* In₃Ga₃Sb₂As₄ [Cm]: HSE12 volume 27 Å³/atom
* Ge2Te3 [P-31m]: rVV10 volume 31 Å³/atom
* PdPt3 [I4/mmm]: EAM (force field) volume 15 Å³/atom
* SrPbHgO₂ICl [Cm]: HISS+SOC volume 25 Å³/atom
* Ba₄P₂O [Cmce]: r²SCAN+D3(BJ)-ATM volume 31 Å³/atom
* 2H-tungsten(IV) selenide [P6₃/mmc]: DFT (LDA) volume 20 Å³/atom; vs observed: volume = 20.15 Å³/atom (diffraction)
* LuMoN₃ [Cmcm]: PET-OMAD-S (machine-learned potential) volume 13 Å³/atom
* ZrPtSSe₃ [P3m1], +2.25% biaxial strain in the (0001) plane: SCAN+rVV10 volume 23 Å³/atom
* RbAg₃TeSe [P3m1]: MACE-MPA-0 (machine-learned potential) volume 35 Å³/atom
* ScZrRuCo [P4mm]: optPBE-vdW volume 16 Å³/atom
* Be₄CdTe₅ [I4̄m2], -0.8% uniaxial strain along [001]: PET-OMat-S (machine-learned potential) volume 25 Å³/atom
* EuLaPd₂Sb₂ [P3̄m1]: DFT-PBEsol volume 24 Å³/atom